{"compound": "Cd5OTe4", "space_group": "#119", "system": "under 1.5 GPa pressure", "method": "PBEsol", "V/N [A^3/atom]": 28.5}
{"compound": "K2MnGeF6", "space_group": "#148", "system": "+1% equibiaxial strain in (0001)", "method": "r2SCAN", "V/N [A^3/atom]": 15.6}
{"compound": "intermetallic Pt3Ni5", "space_group": "#119", "method": "PET-OMat-S (machine-learned potential)", "V/N [A^3/atom]": 12.7}
{"compound": "Cs2KSnOF5", "space_group": "#107", "system": "uniaxial strain ∥ [110]: -0.8%", "method": "CHGNet 0.3.0+D3(BJ) (machine-learned potential)", "V/N [A^3/atom]": 20.0}
{"compound": "barium lanthanum oxide (Ba2La2O5)", "space_group": "#14", "system": "-0.75% equibiaxial strain in (001)", "method": "r2SCAN", "V/N [A^3/atom]": 18.0}
{"compound": "calcium lanthanum selenide (CaLaSe2)", "space_group": "#123", "method": "HSE06", "V/N [A^3/atom]": 27.3}
{"compound": "intermetallic Ba3Sc2Bi4", "space_group": "#12", "method": "PET-MAD-S 1.6+D3(BJ) (machine-learned potential)", "V/N [A^3/atom]": 38.9}
{"compound": "LiLa2RuO6", "space_group": "P21/c", "method": "PBEsol", "V/N [A^3/atom]": 12.0, "observed": "volume 12.20 Å³/atom (diffraction)"}